First-principles data

formula  space group  system  theory  remark  result  experimental value
MgCd7Te8  No. 160  Sb_Te (site 2 of 8), 1 in every 24 substituted  HSE  doubtful  theoretical widest band gap in the vicinity of the Fermi level 1.302 eV  -
MgCd3Hg2Te6  P1  Sb substituting for Te (site 1 of 6), 1 in 12  r²SCAN  -  theoretical widest band gap in the vicinity of the Fermi level 0.442 eV; theoretical gap between the highest occupied and lowest unoccupied levels 0.000 eV  -
UCuAs2  No. 129  -  LDA  -  near-Fermi-level density of states (DOS, window half-width ≈ 0.4 eV) 1.645 states/eV per atom; electron spin polarization in an energy window around E_F 72.00 %; highest spin magnetic moment among all atomic sites 1.823 μB  -
LiTaCoAl  F-43m  neutral Al-on-Ta antisite, 32-atom cell, from the pure elements  r²SCAN  -  energy of formation 0.84 eV  -
Nb2Cu(100) surface  No. 129  8.1 Å slab  r²SCAN  -  E_vac − E_F 3.58 eV  -
Sr2CuO2ClI(100) surface  No. 107  7.9 Å slab  HISS  -  near-Fermi-level density of states (DOS, window half-width ≈ 0.2 eV) 0.120 states/eV per atom  -
CdPtRh2O6  No. 65  S_O (2-fold site), 1 in every 24 substituted  r²SCAN  -  lattice parameter a 7.277 Å; b 10.32 Å; c lattice constant 3.112 Å; average distance from the dopant site to its 2 nearest neighbors 2.175 Å; change in average atomic volume 2.288 %  -
Ga3P2Sb  No. 8  -  evGW0@r2SCAN  -  theoretical band gap E_g 1.01 eV  Ga3P2Sb (alloy, F-43m): band gap = 1.65 eV (film)
6H-SiC  P63mc  F substituting for C (site 1 of 3), 1 in 24  r2SCAN+D3(BJ)-ATM  doubtful  total spin magnetic moment of the cell 0.262 μB; highest spin magnetic moment among all atomic sites 0.008 μB  -
La2Au3AgSi4  No. 115  -  SG4  -  near-Fermi-level density of states (DOS, window half-width ≈ 0.4 eV) 0.327 states/eV per atom  -
AlBiS2(110) surface  No. 13  9.6 Å slab  r2SCAN+SOC  -  CBM depth below vacuum 4.83 eV  -
Mg5PdCu4  P4/mmm  -  PET-OMat-S (machine-learned potential)  -  V/N 15.7 A^3/atom  -
Co3PdNi(11-20) surface  No. 160  5.1 Å slab  r²SCAN  -  theoretical band gap E_g 0.00 eV  -
Cs2IrPdO6  P-3m1  neutral H interstitial, 30-atom cell, from the pure elements  vdW-DF-C09  not the ground state; doubtful: it includes the strain energy of another functional's geometry  energy of formation -0.96 eV  -
Hf2Ru  No. 123  -  vdW-DF3-opt1  -  theoretical band gap E_g 0.00 eV  -
PbCd2Se3  No. 15  V_Se (q = 0) (site 2 of 2), relative to the pure elements, supercell of 36 atoms  SevenNet-0+D3(BJ) (machine-learned potential)  -  energy of formation 1.40 eV  -
Ti5Ge2Sb  No. 140  Ti_i (q = 0), 32-atom supercell  r²SCAN  -  near-Fermi-level density of states (DOS, window half-width ≈ 0.4 eV) 0.847 states/eV per atom  -
Ta3Nb2Mo2P7  No. 156  V_P (q = 0) (site 6 of 7), 42-atom supercell  r²SCAN  -  average nearest-neighbor outward relaxation at the defect site 0.002 Å; largest displacement magnitude among host-lattice atoms 0.067 Å  -
CsRbTl2I4  No. 10  Cs_Rb (q = 0), relative to the pure elements, supercell of 32 atoms  r2SCAN+rVV10  -  energy of formation -0.10 eV  -
ZnAs2(001) surface  No. 14  3.9 Å slab  r²SCAN  -  surface energy per unit area 0.53 J/m^2  -
Ba2AuCu(11-20) surface  No. 160  9.1 Å slab  SevenNet-0 (machine-learned potential)  -  surface energy per unit area 0.32 J/m^2  -
RbAuSeS2(110) surface  No. 15  10.9 Å slab  PET-MAD-S 1.6+D3(BJ) (machine-learned potential)  -  surface energy per unit area 0.29 J/m^2  -
chalcopyrite AgGaSe2  I-42d  Nb substituting for Ga, 1 in 8  HSE  -  theoretical gap between the highest occupied and lowest unoccupied levels 0.617 eV; total spin magnetic moment of the cell 2 μB; highest spin magnetic moment among all atomic sites 1.354 μB  -
scheelite CaWO4(101) surface  -  14.2 Å slab  HSE  -  CBM depth below vacuum 1.35 eV  -